As measured, Cu3SbSe4 (I-42m) has a formation enthalpy of -0.2314 eV/atom (powder, 298 K, EMF). When famatinite-type Cu3SbSe4 is calculated with r²SCAN+rVV10, the heat of formation is -0.22 eV/atom.
When the sodium copper oxide NaCuO2 (space group Cmcm) is calculated with r²SCAN+U, the formation energy ΔEcp relative to the most competing phases is 12 meV per atom.
When the silver manganese indium telluride AgMn2InTe4 (space group I-42m) is calculated with r²SCAN+rVV10, the V/N is 32.0 Å^3/atom.
We ran r²SCAN+U+rVV10 on Ni2GeMoRe2O14 (space group P-31c) and found that its density ρ is 5.87 g/cm³ and its formation energy ΔEcp relative to the most competing phases is 79 meV per atom.
We ran r²SCAN+rVV10 on the sodium gallium selenide NaGaSe2 (space group I-42d) and found that its mh* along the lightest direction is 0.36 m_0, its maximum eigenvalue of the hole effective-mass tensor is 1.02 m_0, its absolute VBM offset between spin channels is 0.00 eV and its energy separation between the highest and second-highest valence bands at the VBM k-point is 0.60 eV.
We ran r²SCAN+rVV10 on Hf9C8O2 (space group R-3m) and found that its heat of formation is -1.50 eV/atom.
We ran r2SCAN on the (001) surface of La11AgTa4O28 (space group P2/m) and found that its γ_surf is 0.97 J m-2.
When AcZrO2N (space group Pnma) is calculated with r²SCAN, of the electrons alone, at long wavelengths, the index of refraction (n) is 2.479 and the birefringence is 0.284.
When SrTh2SnBiSb (space group P3m1) is calculated with r²SCAN+rVV10, the mean E_vac for a set of vacancies is 3.01 eV.
We ran r2SCAN on MgAl2SnAs4 (space group I-4) and found that its B0 is 64 GPa.
We ran r2SCAN on Co2Ni (space group Pnma) and found that its density ρ is 9.19 g/cm³, its formation energy ΔEcp relative to the most competing phases is 22 meV per atom, its cohesive energy of the solid is 4.67 eV/atom and its Fermi-level density of states is 0.83 per eV per atom.
When LaCu4Al (space group Cmmm) is calculated with r2SCAN, the V/N is 16.2 Å^3/atom.
When the calcium vanadium oxide Ca5V3O13 (space group P1) is calculated with r²SCAN+rVV10, the B0 is 79 GPa.
When the (120) face of Hf-Zr-Ni compound HfZr2Ni2 (space group Pnnm) (no spin) is calculated with r2SCAN, the γ_surf is 1.90 J m-2.
When CsSe4S5 (space group P-1) is calculated with HSE06, the theoretical Eg is 1.32 eV.
We ran r²SCAN+rVV10 on SiB31P32 (space group P-43m) and found that its B0 is 169 GPa.